AgGaSi5 (P4/mmm, tetragonal) | rev-vdW-DF2 | calculated bandgap energy 0.00 eV
CsAcSe2 (P63/mmc, hexagonal) | TASK | calculated bandgap energy 4.06 eV
Cs2Ga2As2O (C2/m, monoclinic), [100]–[010] shear strain: +6.75% | PBE0 | calculated bandgap energy 2.28 eV
ordered Hf0.5Zr0.5O2 (Pmn21, orthorhombic), +3% uniaxial strain parallel to [100] | AM05 | calculated bandgap energy 3.36 eV
WPt5 (P-62m, hexagonal), under 4.5 GPa | HSE12s | calculated bandgap energy 0.00 eV
bismuth oxytelluride (Bi2O2Te) (I4/mmm, tetragonal), under biaxial strain of -1.6% in the (110) plane | PBEsol+D3 | calculated bandgap energy 0.00 eV
In3Al2P2Sb3 (R3m, rhombohedral) | SCAN | calculated bandgap energy 0.00 eV
orthorhombic cadmium diphosphide, -1% uniaxial strain parallel to [010] | evGW0@r2SCAN | calculated bandgap energy 2.18 eV; vs experimental value: unstrained CdP2 (P43212): band gap 2.06 eV (single crystal, 300 K)
Al2BP3 (P3m1), at 3 GPa | AM05 | calculated bandgap energy 0.77 eV
MgSnF6 (Fm-3m) | DD-r2SCANH | calculated bandgap energy 12.19 eV
TiIrCo4 (F-43m, cubic) | LDA | calculated bandgap energy 0.00 eV
Hf2SSe2Te (P3m1, trigonal) | HSE06 | calculated bandgap energy 0.00 eV